In the lab, undoped SiO2 (quartz, P3121) shows a band gap of 9.0 eV (approximate). HSE06@PBE predicts that a germanium-for-silicon substitution (Ge$_\text{Si}$) (site 1 of 4) in triclinic SiO$_{2}$ in P1 (1 out of 8) has a computed largest E$_{g}$ near the Fermi energy of 7.151 eV and a computed energy of the lowest unoccupied state relative to the highest occupied state of 7.151 eV.
HSE06@PBE predicts that a (11-20) slab of ordered In0.5Ga0.25Al0.25N in P3m1 (d_slab = 5.1 Å) has an ionization potential (IP) of 6.04 eV.
AM05 gives orthorhombic NbScSi$_{2}$(110) surface in Pmn2$_{1}$ (thickness t = 9.8 Å) (remark: doubtful: it includes the strain energy of another functional's geometry) a surface energy per unit area of 1.94 J m⁻².
PET-OMAD-S (machine-learned potential) predicts that a vanadium-for-silicon substitution (site 3 of 3) in trigonal TaSiC$_{2}$ in P3m1 (1 out of 9) has an energy of substitution of 0.07 eV.
In the lab, Sb4S3Se3 (alloy, Pnma) shows a band gap of 1.33 eV (nanostructure, optical absorption). HSE06@PBE gives monoclinic Sb$_{4}$S$_{3}$Se$_{3}$ in Pm a computed largest E$_{g}$ near the Fermi energy of 1.419 eV and a computed energy of the lowest unoccupied state relative to the highest occupied state of 1.419 eV.
HSE06@PBE predicts that a free-standing 2D crystal of monoclinic Mo$_{2}$WS$_{6}$ in Cm (layer count 1) has a computed minimum direct band gap of 2.406 eV.
DFT (PBEsol) gives hexagonal WTiGe(10$\bar{1}$0) surface in P$\bar{6}$2m (thickness t = 18.2 Å) a DOS within ~0.2 eV of E$_{F}$ of 0.787 states/eV per atom.
RPBE predicts that a neutral Te vacancy in AgAlTe2 in R-3m (28-atom cell, from the pure elements) (remark: doubtful: it includes the strain energy of another functional's geometry) has an E$_{form}$ of 0.22 eV.
DFT (PBEsol) predicts that trigonal NbTiC in P3m1 has a DOS within ~0.2 eV of E$_{F}$ of 0.967 states/eV per atom and an average Fermi velocity of 2.631 10⁵ m/s.
PET-OMAD-S (machine-learned potential) predicts that trigonal Ga$_{3}$AlN$_{2}$P$_{2}$ in P3m1 has a G$_{H}$ of 52.74 GPa, a Young's modulus (Voigt–Reuss–Hill average) of 136.3 GPa, a C$_{11}$ of 169.4 GPa, a C$_{12}$ of 72.79 GPa, a C$_{13}$ of 64.83 GPa and a C$_{33}$ of 250.6 GPa.
DFT (PBEsol) predicts that the (11-20) surface of NiAs-type NiTe in P63/mmc (6.0 Å film) has a DOS within ~0.4 eV of E$_{F}$ of 0.756 states/eV per atom.
rev-vdW-DF2 gives monoclinic Ge$_{2}$SeTe in P2$_{1}$/m a formation energy of -0.16 eV/atom.
DFT (PBEsol) gives a zinc-for-indium substitution (Zn$_\text{In}$) in cubic GaIn$_{3}$N$_{4}$ in P$\bar{4}$3m (1 out of 12) a computed energy of the lowest unoccupied state relative to the highest occupied state of 0.000 eV.
DFT (PBE) predicts that a neutral Ge vacancy in rutile GeO2 in P42/mnm (24-atom cell) has a total spin magnetic moment of the cell of 3.9 Bohr magnetons and a highest spin magnetic moment among all atomic sites of 0.359 Bohr magnetons.
Experimentally, GaP (F-43m) has a band gap of 2.26 eV (zinc blende, indirect). GLLB-SC gives zinc-blende GaP in F-43m a computed E$_{gap}$ of 2.54 eV.
optB88-vdW gives a neutral Sn vacancy in GeSi2C2Sn in P3m1 (24-atom cell, from the pure elements) (remark: doubtful: it includes the strain energy of another functional's geometry) an E$_{form}$ of 3.03 eV.
SevenNet-0 (machine-learned potential) predicts that tetragonal TaVC$_{2}$ in P4/mmm has a G$_{H}$ of 106.0 GPa, a Young's modulus (Voigt–Reuss–Hill average) of 287.0 GPa, a C$_{11}$ of 454.9 GPa, a C$_{12}$ of 308.2 GPa, a C$_{13}$ of 166.3 GPa and a C$_{33}$ of 783.6 GPa.
PET-OMAD-S+D3(BJ) (machine-learned potential) predicts that the neutral antimony vacancy (V$_\text{Sb}$) (site 1 of 2) in monoclinic Sb$_{2}$As$_{2}$Se$_{3}$Te$_{3}$ in Cm (30-atom supercell, elemental reference states) has an E$_{form}$ of 1.47 eV.
PET-OMat-S (machine-learned potential) gives trigonal NaCs$_{2}$Br$_{3}$ in P$\bar{3}$m1 a mean atomic volume of 41.9 Å3/atom.
DFT (r2SCAN) gives wurtzite SiGe(11$\bar{2}$0) surface in P6$_{3}$mc (H-terminated 3.9 Å slab) a conduction band minimum below the vacuum level of 2.36 eV.
DFT (PBE) gives the (010) surface of YScIn2N4 in C2/m (6.7 Å film) a conduction band minimum below the vacuum level of 3.78 eV.
MACE-MPA-0 (machine-learned potential) gives trigonal Ga$_{6}$PN$_{5}$ in P31m a K$_{0}$ of 115 GPa.
As measured, MgGeO3 (phase not stated) has a formation enthalpy of -1208.3 kJ/mol (298 K). revPBE gives monoclinic MgGeO$_{3}$ in C2/m (remark: doubtful: it includes the strain energy of another functional's geometry) a formation energy of -1.90 eV/atom.
DFT (PBEsol) predicts that monoclinic CaSrN in P2/m has a DOS within ~0.2 eV of E$_{F}$ of 0.316 states/eV per atom.
DFT (PBE) gives a sulfur-for-chlorine substitution (S$_\text{Cl}$) (next to 2 Ti) in a sheet of TiZnO$_{2}$Cl$_{2}$ (1 out of 8) a computed largest E$_{g}$ near the Fermi energy of 1.389 eV and a computed energy of the lowest unoccupied state relative to the highest occupied state of 0.773 eV.
DFT (PBEsol) gives LuTlSe2 in R-3m a computed largest E$_{g}$ near the Fermi energy of 0.806 eV and a computed energy of the lowest unoccupied state relative to the highest occupied state of 0.806 eV.
DFT (PBE) gives hexagonal VSe(10$\bar{1}$0) surface in P6$_{3}$/mmc (thickness t = 15.8 Å) (remark: doubtful: it includes the strain energy of another functional's geometry) a surface energy per unit area of 0.74 J m⁻².
Experiment gives Fe2B (I4/mcm) a work function of 3.3 eV. DFT (r2SCAN) predicts that tetragonal Fe$_{2}$B(101) surface in I4/mcm (thickness t = 4.8 Å) has an electron work function of 4.27 eV.
DFT (LDA) gives rhombohedral CdPbSeTe(11$\bar{2}$0) surface in R3m (thickness t = 6.5 Å) a conduction band minimum below the vacuum level of 3.55 eV.
HSE06@PBE gives rhombohedral KCsBr$_{2}$(11$\bar{2}$0) surface in R$\bar{3}$m (thickness t = 7.4 Å) a computed E$_{gap}$ of 4.62 eV.
DFT (PBEsol) predicts that CsCl-type CoFe(110) surface (thickness t = 7.9 Å) has a net magnetization of 2.22 μB per atom.
Experiment gives WTe2 (1T', 6-layer polytype) a band gap of 0.06 eV (quantum spin Hall monolayer on bilayer graphene/6H-SiC, scanning tunneling spectroscopy). HSE06@PBE predicts that a free-standing 2D crystal of 2H-WTe$_{2}$ (2-layer-thick film) has a computed E$_{gap}$ of 1.43 eV.